HSE06@PBE run on half-Heusler LiMgBi [F-43m] finished: calculated E_gap = 1.33 eV [experiment: band gap = 0.4 eV (antifluorite type)]
DFT-PBE run on dyscrasite (Ag3Sb) [Pmm2], under biaxial strain of -1% in the (100) plane finished: average volume per atom = 20.0 Å³ per atom [experiment: unstrained Ag3Sb (Pmm2): volume = 18.93 Å³/atom (diffraction)]